Simulation summary

Calculations on C4H7AsO2S2 [P212121] with r2SCAN+rVV10 yield a magnetic moment of 0.00 μB/atom.
In the lab, LaBi (Fm-3m) shows a bulk modulus of 52 GPa (rock salt (B1), powder, high-pressure synchrotron XRD). With r2SCAN, we obtain for LaBi [Fm-3m] a bulk elastic modulus of 51 GPa.
Calculations on yttrium pyrogermanate (Y₂Ge₂O₇) [P2₁/m, monoclinic] with r2SCAN yield a lattice thermal conductivity along the a axis at room temperature from the Boltzmann transport equation with r2SCAN of 7.27 W/m·K, a BTE-calculated b-direction phonon thermal conductivity κph at room temperature in r2SCAN of 6.38 W/m·K, a κL,c(300 K) from DFT (r2SCAN) + phonon BTE of 7.16 W/m·K, a thermal-conductivity-weighted median phonon mean free path at room temperature from r2SCAN BTE calculations of 60.8 nm, an isotopically pure average lattice thermal conductivity at room temperature (r2SCAN, BTE) of 6.74 W/m·K and a Γ_4ph/Γ_total of heat-carrying phonons at room temperature (r2SCAN, BTE) of 3.7 %.
With PBEsol, we obtain for CrHfSi [Pnma, orthorhombic] a magnetic moment of 0.00 μB/atom.
With r2SCAN+U, we obtain for W₂V₃O₁₂ [Pbcn, orthorhombic] a maximum local magnetic moment of 0.61 Bohr magnetons, a saturation magnetization of 0.13 T, a magnitude of the spin polarisation of the Fermi-level density of states of 100 % and an energy of the lowest non-ferromagnetic order relative to the ferromagnetic state of 9 meV per magnetic atom.
With r2SCAN, we obtain for Zn₂SiTe₄ [Pnma, orthorhombic] a calculated density of 5.14 g/cm3, a formation energy ΔEcp relative to the most competing phases of 63 meV per atom and a cohesive energy of 2.69 eV/atom.
Calculations on V₂FeAgO₇ [P1̄, triclinic] with r2SCAN+U yield a bulk elastic modulus of 90 GPa.
With r2SCAN, we obtain for Rh₂HfSc (331) [Fm3̄m, cubic] an E_surf of 1.73 J/m2.
With HSE06, we obtain for MgKP [P4/nmm, tetragonal] a calculated direct band gap of 2.54 eV.
With DD-RSH-CAM with spin-orbit coupling, we obtain for Al₂Ge₄O₁₂ [P1̄, triclinic] a calculated Eg of 7.45 eV.
Calculations on Sn₂ZnMgSb₄ [I4̄, tetragonal] with r2SCAN+rVV10 yield a modulus of rigidity (G) of 22 GPa and a Young's modulus E of 56 GPa.
Calculations on Zr₄SiC₂ (0001) [P6₃/mmc, hexagonal] with r2SCAN yield an E_surf of 1.64 J/m2.
Calculations on VHfO₄ [Cmmm, orthorhombic] with r2SCAN yield a maximum local magnetic moment of 0.82 Bohr magnetons, a saturation magnetization of 0.00 T and an energy of the lowest non-ferromagnetic order relative to the ferromagnetic state of -1 meV per magnetic atom.
With r2SCAN+U+V, we obtain for NiCuF₆ [R3̄, rhombohedral] (element: Ni) an average U value from linear response theory with r²SCAN of 8.05 eV and a mean extended Hubbard parameter V for metal–ligand pairs (r2SCAN, linear response) of 1.51 eV.
With r2SCAN+U, we obtain for CoFeO₅P [Pnma, orthorhombic] a ΔHf of -2.02 eV/atom.
Calculations on CdLi₂GeS₄ (110) [Pmn2₁, orthorhombic] with r2SCAN+rVV10 yield an E_surf of 0.45 J/m2.
Calculations on AlHg₂CuS₄ [I4̄2m, tetragonal] with DD-RSH-CAM with spin-orbit coupling yield a calculated Eg of 1.80 eV.
Calculations on SnTi₃N₂ [P6₃/mmc, hexagonal] with r2SCAN+DMFT at 600 K with no U on the anions yield a DMFT optical conductivity integrated up to 0.5 eV, normalized to the band-structure value of 98 %, a DMFT-calculated visible light transmission (VLT) through a 10 nm metal layer of 29 %, a DMFT solar absorptance of a flat surface of 36.7 %, a DMFT absorption coefficient at 5000 nm of 35.5 per μm, a reflectance at a wavelength of 5000 nm from dynamical mean-field theory of 90 % and a PM-phase bandgap Eg in the DMFT calculation of optical spectra of 0.0 eV.
Experimentally, ZrSiO4 (I41/amd) has a band gap of 6.5 eV (body-centred tetragonal, approximate experimental value). Calculations on zirconium silicate (ZrSiO₄) [I4₁/amd, tetragonal] with PBE0 yield a calculated Eg of 7.27 eV.
With r2SCAN+rVV10, we obtain for CdMgBr₄ [R3̄m, rhombohedral] a magnetic moment of 0.00 μB/atom.
With r2SCAN, we obtain for HfBa₂S₄ [I4/mmm, tetragonal] a calculated direct band gap of 1.38 eV.
With r2SCAN, we obtain for Ga₃ZnLa [I4mm, tetragonal] (spin-orbit: if heavy) an electrical resistivity of a square nanowire 8 nm wide at room temperature (r2SCAN, with any SOC correction) of 45.7 μΩ cm.
With r2SCAN, we obtain for Fe₈Si (301) [I4/mmm, tetragonal] a WF of 4.77 eV.
With r2SCAN, we obtain for Au₄Sr₂Na [R3̄m, rhombohedral] a calculated density of 9.29 g/cm3, a cohesive energy of 3.28 eV/atom and a density of states at the Fermi energy of 0.41 per eV per atom.
With PBEsol, we obtain for Sn₂InCo₃ [P6/mmm, hexagonal] a calculated density of 8.87 g/cm3, a formation energy ΔEcp relative to the most competing phases of 19 meV per atom and a density of states at the Fermi energy of 1.05 per eV per atom.
With r2SCAN, we obtain for Cs3Tl(SO4)2 [P-3m1] a calculated direct band gap of 4.89 eV.
With r2SCAN, we obtain for Nb₂ScB₆ (101̄3) [P6/mmm, hexagonal] an E_surf of 2.51 J/m2.
Calculations on Th3Ni3Sn4 [I-43d] with r2SCAN, from the optical spectrum yield a Drude plasma frequency of 1.48 eV.
Calculations on Y3ThP4 [Cmmm] with r2SCAN yield an average volume per atom of 23.5 A^3/atom.
With r2SCAN+D4, we obtain for NbO₂I [Pnma, orthorhombic] a lattice thermal conductivity along the most conductive direction at room temperature (dispersion-corrected r2SCAN) of 11.8 W/m·K.
With r2SCAN, we obtain for Pb₄Pt₄K₃ (110) [I4̄3m, cubic] a WF of 2.41 eV.
Calculations on Zr₅YO₁₂ [P1, triclinic] with r2SCAN yield a calculated density of 5.77 g/cm3, a formation energy ΔEcp relative to the most competing phases of 87 meV per atom and a cohesive energy of 7.29 eV/atom.